DFT-PBEsol gives monoclinic hafnium(IV) oxide (under biaxial strain of +0.5% in the (010) plane) a mean electron mass of 1.39 electron masses. DFT-r2SCAN predicts that LiMg in #123 has a bulk modulus of 26 GPa. DFT-PBE gives CoPtGeSi in #6 a mean distance from the Co site to its 10 nearest neighbours of 2.630 Å. Experimentally, GaP (F-43m) has a volume of 20.24 Å³/atom (diffraction). DFT-PBEsol predicts that gallium monophosphide in #166 has a volume of 20.7 Å³ per atom. DFT-PBEsol gives a 2D sheet of VMoSeTe3 a density of states within about 0.2 eV of the Fermi level of 0.557 states/eV per atom, a spin polarisation near the Fermi level of -26.14 % and a largest spin moment on one atom of 0.650 μB. DFT (LDA) gives Bi2SbS3 in #164 a density of 7.649 g/cm³, a mean distance to the nearest neighbour of 2.874 Å, a lattice constant a of 4.382 Å, a lattice constant c of 8.302 Å and a mean distance from the S site to its 6 nearest neighbours of 2.884 Å. rev-vdW-DF2 gives sodium lanthanum titanate in #121 (under biaxial strain of +2.4% in the (100) plane) a volume of 11.9 Å³ per atom. DFT-PBEsol predicts that Zr3Si3N8 in #5 has a mean distance from the Zr site to its 4 nearest neighbours of 2.092 Å. PET-OMat-S (machine-learned potential) predicts that CdZnS2 in #6 (under biaxial strain of +1.5% in the (001) plane) has a volume of 23.5 Å³ per atom. MACE-MPA-0 (machine-learned potential) gives sodium bismuth disulfide in #166 (pressurized to 4.5 GPa) a volume of 22.3 Å³ per atom. mBJ gives CdZnSc4O8 in #216 (pressurized to 20 GPa) a computed band gap of 5.05 eV. In experiments on unstrained MoN (P63mc), the volume is 10.01 Å³/atom (diffraction). PET-OMat-S (machine-learned potential) predicts that molybdenum mononitride in #194 (under biaxial strain of +1.6% in the (10-10) plane) has a volume of 10.3 Å³ per atom. MACE-MPA-0 (machine-learned potential) gives In2GeSiO7 in #8 (under biaxial strain of -2% in the (001) plane) a volume of 12.7 Å³ per atom. PET-OMat-S (machine-learned potential) predicts that Al3InN4 in #8 (under uniaxial strain of -0.75% in the [010] direction) has a volume of 11.8 Å³ per atom. rev-vdW-DF2 gives GaAlO3 in Cm a mean electron mass of 0.32 electron masses. DFT (LDA) gives FeMn2Ni in #123 (remark: without LO-TO splitting) a top optical phonon of 279 cm⁻¹. In experiments on FeP (Pnma), the volume is 11.80 Å³/atom (diffraction). DFT-PBE predicts that MnP-type iron(III) phosphide in #62 has a volume of 11.3 Å³ per atom. r2SCAN+rVV10 predicts that Sn2GeSiO8 in #82 has a computed band gap of 2.32 eV. PET-OMat-S (machine-learned potential) predicts that PtIrGeSi in #99 has an energy of formation of -0.40 eV per atom. SevenNet-0 (machine-learned potential) predicts that Pb2HfNbO6 in #225 has an energy of formation of -2.25 eV per atom. PET-OMAD-S (machine-learned potential) gives Mg2AuAg in #225 (under biaxial strain of -1.5% in the (111) plane) a volume of 17.0 Å³ per atom. PBE0 gives Pb3SnTi2O9 in #8 (under uniaxial strain of +0.5% in the [010] direction) (remark: doubtful: the cell may not be fully relaxed) a computed smallest direct gap of 4.609 eV. Experiment gives PbS (Fm-3m) a volume of 25.91 Å³/atom (150 K, diffraction). PET-MAD-S 1.6 (machine-learned potential) predicts that B1 lead monosulfide has a volume of 26.8 Å³ per atom. PBE+U predicts that Ag6CrO5 in #63 has a largest spin moment on one atom of 2.430 μB. DFT-PBE predicts that CdZn4Se5 in #119 (under biaxial strain of +2.4% in the (001) plane) has a mean electron mass of 0.08 electron masses. PBEsol+U predicts that MgS in F-43m has a computed band gap of 3.33 eV. DFT-PBEsol predicts that Fe2PtNi in #47 (under uniaxial strain of -1.2% in the [010] direction) has a net moment of 1.59 μB per atom. PBE+D3(BJ) predicts that Mo4SSe5Te2 in P3m1 (P3m1 order with 15% unlike pairs) has a density of 7.218 g/cm³, a mean distance to the nearest neighbour of 2.542 Å, a lattice constant a of 3.314 Å and a lattice constant c of 25.79 Å. DFT-PBE gives Au4PdIn2Sn in #25 an energy of formation of -0.11 eV per atom. PET-OMat-S (machine-learned potential) predicts that W3Mo5N8 in #8 (uniaxial strain ∥ [001]: +1.5%, transverse dimensions constant) has an energy relative to the unstrained cell of 4.687 meV/atom and a uniaxial stress, positive in tension of 9.793 GPa. DFT-PBE gives MnFeSn in #194 (remark: doubtful: it includes the strain energy of another functional's geometry) an energy of formation of 0.18 eV per atom. DFT-PBEsol predicts that a 2D sheet of WNbTe4 (ε_biax = +2% in plane) has a density of states within about 0.2 eV of the Fermi level of 0.420 states/eV per atom and a mean in-plane stress, positive in tension of 2.116 N/m.